First-principles data

| Crystal | Space group | Case | Theory | Result | experiment |
|---|---|---|---|---|---|
| InTe | P63/mmc | - | PBE+D3 | atomic volume 36.4 A^3/atom | InTe (Fm-3m): volume = 29.22 Å³/atom (diffraction) |
| LiNbS3(11-20) surface | #161 | 9.5 Å thick layer | HSE06@PBE | computed direct band gap 2.347 eV | - |
| WSiGe(010) surface | #65 | 15.9 Å thick layer | PET-OMAD-S (machine-learned potential) | surface energy per unit area 1.91 J/m² | - |
| tetragonal LLTO (LiLaTi2O6) | - | - | PBEsol | lattice parameter along the a axis 3.834 Å; c-axis lattice parameter 7.784 Å; crystallographic density Dx 4.899 g cm⁻³; average nearest-neighbor distance ⟨dNN⟩ 2.069 Å; average distance from Li to its 12 nearest neighbors 2.787 Å | - |